First-principles data

With vdW-DF-cx, we obtain for Mg2SnSiO6 (Cm) (in the Mg2SiGeO6 lattice) a computed min. direct gap of 2.861 eV. With PBEsol, we obtain for Al2AsSb (P3m1) (in the Ga2AsSb lattice) a bulk modulus B0 of 64 GPa. With PBEsol, we obtain for HfTi2VO8 (Cmm2) a computed energy gap of 0.00 eV. Calculations on Ca2Zn3O5 (Immm) (4 GPa) with rigid-ion Morse (force field) yield a volume of 11.2 Å^3/atom. Calculations on WMo (Cmmm) (-3.6% biaxial strain in the (001) plane) with LAK yield a density of states within about 0.2 eV of the Fermi energy of 0.472 states/eV per atom, a strain energy of 68.57 meV/atom and a ⟨σ∥⟩ (tension positive) of -19.96 GPa. Calculations on BaCd2P2 (P-3m1) with PBEsol yield a computed min. direct gap of 0.595 eV. In experiments on it, the band gap is 1.46 eV (powder, photoluminescence). Calculations on cubic SrSnO3 (Pm-3m) with HSEsol yield a computed energy gap of 2.56 eV. In the lab, SrSnO3 (orthorhombic, Pnma) shows an optical gap of 3.88 eV (powder, UV-Vis reflectance). Calculations on B3Al2Sb5 (C2) with PBE yield a heat of formation of 0.27 eV/atom. Calculations on AlIn3P4 (P-43m) with PBEsol yield a heat of formation of -0.29 eV/atom. With PW91, we obtain for HfSnO4 (Pnc2) a heat of formation of -2.55 eV/atom. Calculations on HfZr2O6 (I4/mmm) (3 GPa) with PBEsol yield a computed energy gap of 3.30 eV. With r2SCAN, we obtain for PtMoSe4 (P2/m) a computed energy gap of 0.00 eV. With r²SCAN+rVV10, we obtain for Ge2Ga2Te5 (P-3m1) a volume of 27.0 Å^3/atom. Calculations on CdMg3O4 (Cm) (+5.4% shear strain between [010] and [001]) with PBE0@PBE yield a computed min. direct gap of 3.937 eV. With rigid-ion Morse (force field), we obtain for rutile GeO2 (P42/mnm) (shear strain of +1.5% between the [110] and [001] directions) a strain energy of 1.116 meV/atom and a τ of 2.536 GPa. With PBE, we obtain for cubic SrVO3 (under biaxial strain of +0.5% in the (111) plane) a density of states within about 0.2 eV of the Fermi energy of 0.313 states/eV per atom and a largest single-site spin moment (m_max) of 0.000 μB. Calculations on AlSb (R-3m) (2 GPa) with PET-OMAD-S (machine-learned potential) yield a volume of 21.5 Å^3/atom. Measurements on AlSb (F-43m) at ambient pressure find a volume of 28.86 Å³/atom (diffraction). Calculations on Ba3Mn2O8 (R-3m) (+1% uniaxial strain along [0001]) with PBEsol (remark: doubtful) yield a hole effective mass (harmonic mean over directions) of 4.672 mₑ. With PET-OMat-S (machine-learned potential), we obtain for an isolated sheet of InSe (+1% in-plane biaxial strain) a strain energy of 1.115 meV/atom and an average in-plane stress σ2D (+ tensile, − compressive) of 0.303 N/m. Calculations on Hg5S3Se2 (R3m) with PET-MAD-S 1.6 (machine-learned potential) (remark: without LO-TO splitting) yield a highest optical phonon frequency at Γ of 268 cm⁻¹. Calculations on cinnabar-type HgTe (under biaxial strain of +2% in the (0001) plane) with PBEsol yield a volume of 29.8 Å^3/atom. Measurements on unstrained HgTe (F-43m) find a volume of 33.85 Å³/atom (diffraction). Calculations on LuYIn2O6 (Imm2) with MACE-MPA-0 (machine-learned potential) yield a lowest Γ-point phonon frequency excluding acoustic modes (imaginary reported as negative) of -102.2 cm⁻¹. With PBEsol, we obtain for NiPd (P-6m2) a C13 of 152.0 GPa, a C33 of 323.1 GPa, a C44 of 53.17 GPa, a largest single-site spin moment (m_max) of 0.807 μB, a direction-averaged Drude plasma frequency of 6.022 eV and an intraband plasma frequency ωp (E ∥ ab) of 6.005 eV. Calculations on Cd2ZnS3 (I-4m2) (+3% biaxial strain in the (001) plane) with PET-OMat-S (machine-learned potential) yield a strain energy of 7.388 meV/atom and a ⟨σ∥⟩ (tension positive) of 1.595 GPa. Calculations on Al7PAs6 (Imm2) (+1% biaxial strain in the (001) plane) with PBE yield a unit-cell parameter a of 4.075 Å, a b of 28.52 Å, a lattice parameter c of 5.643 Å, a volumetric mass density of 3.390 g cm⁻³, a mean nearest-neighbour distance of 2.464 Å and a shortest As–neighbor distance in the first coordination shell of 2.483 Å. With rev-vdW-DF2, we obtain for WMoTe4 (P-6m2) a me* of 0.46 mₑ. Calculations on rutile VO2 (P42/mnm) with RPBE yield a volume of 10.2 Å^3/atom. In the lab, VO2 (P42/mnm) shows a volume of 9.77 Å³/atom (diffraction). Calculations on Ag3ClBr2 (P-3m1) with HSE06@PBE yield a computed energy gap of 2.03 eV. Calculations on CoIr2 (P-3m1) (+3% biaxial strain in the (0001) plane, other dimensions held) with LDA yield a density of states within about 0.2 eV of the Fermi energy of 1.208 states/eV per atom, a Fermi velocity averaged over the Fermi surface of 4.257 10⁵ m/s, a spin polarization around the Fermi energy of -17.47 % and a largest single-site spin moment (m_max) of 1.427 μB. With LDA, we obtain for In2TeO (Ama2) a volume of 23.9 Å^3/atom. With PBE, we obtain for Mg17NiZn11 (Cm) a largest single-site spin moment (m_max) of 0.000 μB. With PBEsol, we obtain for ScTaO4 (P-4m2) (2.5 GPa) a volume of 10.3 Å^3/atom.